First-principles data

## Pt2SnS6 (space group C2/m, No. 12)
RS-DDH+SOC results
calculated minimum direct band gap: 2.152 eV

## Mg2CaI6 (space group C2/m)
HSE06+D3 results
calculated minimum direct band gap: 4.583 eV

## ordered Mg0.25Hg0.75Se (space group P-43m, No. 215)
hybrid DFT (HSE06) results
calculated minimum direct band gap: 0.748 eV

## ScInCu2O4 (space group C2/m, No. 12), in the unit cell of Cu2InAlO4
hybrid DFT (HSE06) results
calculated minimum direct band gap: 3.146 eV

## PtHfBa2O6 (space group Fm-3m, No. 225)
hybrid DFT (HSE06) results
calculated minimum direct band gap: 3.260 eV

## Al4CN2O (space group I-42m, No. 121), pressurized to 9 GPa
DD-r2SCANH results
calculated minimum direct band gap: 4.354 eV

## Ca2CdSO6 (space group R-3)
SCAN+rVV10 results
calculated minimum direct band gap: 2.882 eV

## orthorhombic Mo2ZrO8, (001) biaxial strain, ε = -0.8%
DFT (r2SCAN) results
calculated minimum direct band gap: 3.758 eV

## InSb3SeTe5 (space group R3m, No. 160)
sX-LDA results
calculated minimum direct band gap: 0.348 eV

## Zn4As2IBr (space group I-4, No. 82), (100) biaxial strain, ε = -0.8%
PBEsol+D3(BJ) results
calculated minimum direct band gap: 1.146 eV

## hexagonal Na3Sb, pressurized to 2 GPa
hybrid DFT (HSE06) results
calculated minimum direct band gap: 1.241 eV
measured: Na3Sb (α, P63/mmc) at ambient pressure: band gap = 1.1 eV

## BSF (space group R3m, No. 160), in the unit cell of BSeF
ωB97X results
calculated minimum direct band gap: 10.45 eV

## scheelite-type VScO4, (001) biaxial strain, ε = -0.75%
r2SCANh results
calculated minimum direct band gap: 3.746 eV
E_strained − E_unstrained: 1.360 meV per atom
average in-plane stress (tensile positive): -2.844 GPa
measured: unstrained VScO4 (I41/amd): optical gap = 3.49 eV (77 K, lowest band of the luminescence excitation spectrum)

## In2RaBr6 (space group R3, No. 146)
HSEsol results
calculated minimum direct band gap: 3.407 eV

## CdPt3O6 (space group Cmmm, No. 65)
HSEsol results
calculated minimum direct band gap: 1.173 eV

## CaO2 (space group Immm, No. 71), (100) biaxial strain, ε = -0.75%
DFT (LDA) results
calculated minimum direct band gap: 2.276 eV

## GaAl2N3 (space group P63mc), -1% biaxial strain in the (0001) plane
SCAN+rVV10 results
calculated minimum direct band gap: 3.765 eV
measured: GaAl2N3 (alloy, P63mc): band gap = 4.87 eV (film, optical transmittance and reflectance)

## AlBN2 (space group P-4m2, No. 115), pressurized to 2 GPa
hybrid DFT (HSE06) results
calculated minimum direct band gap: 4.513 eV

## chalcopyrite GaAgS2 (space group I-42d, No. 122)
DD-r2SCANH results
calculated minimum direct band gap: 2.612 eV
measured: band gap = 2.64 eV (optical absorption edge)

## LaSr2NaSe4 (space group P2/m, No. 10)
M06-SX results
calculated minimum direct band gap: 2.473 eV

## BaN6 (space group Fddd)
HSE12s results
calculated minimum direct band gap: 5.115 eV

## OsNbLiSi (space group F-43m, No. 216)
DFT (PBEsol) results
remark: doubtful: the gap is so narrow that the bands may be crossed or inverted
calculated minimum direct band gap: 1.357 eV

## FeAsTe (space group P21/c, No. 14), -2% strain applied along the [010] axis
GLLB-SC results
calculated minimum direct band gap: 1.354 eV

## Al3P2Sb (space group P-4m2, No. 115)
r2SCANh results
calculated minimum direct band gap: 1.421 eV

## ordered Ge0.25Si0.75 (space group R3m, No. 160), (0001) biaxial strain, ε = -1.6%
hybrid DFT (HSE06) results
calculated minimum direct band gap: 2.098 eV

## AlCuBe2Te4 (space group I-42m, No. 121), pressurized to 1.5 GPa
DFT (r2SCAN) results
calculated minimum direct band gap: 1.984 eV

## Al5GaAs5Sb (space group P3m1, No. 156)
DFT (r2SCAN) results
calculated minimum direct band gap: 0.597 eV

## SnMgCl6 (space group R-3, No. 148)
hybrid DFT (HSE06) results
calculated minimum direct band gap: 3.674 eV
hole effective mass mh* harmonically averaged over directions: 1.070 m_0

## Ba2SH2 (space group P-3m1, No. 164), pressurized to 8 GPa
DFT (r2SCAN) results
calculated minimum direct band gap: 2.322 eV

## As4Se4Br3Cl (space group Cm, No. 8), in the unit cell of Sb4Se4Br3Cl
HISS results
calculated minimum direct band gap: 1.619 eV

## GaLi3P2O8 (space group C2/m, No. 12)
hybrid DFT (HSE06) results
calculated minimum direct band gap: 6.556 eV

## Cd3BeS2Se2 (space group R3m, No. 160), (10-10) biaxial strain, ε = +0.5%
GW (G0W0@r2SCAN) results
calculated minimum direct band gap: 1.883 eV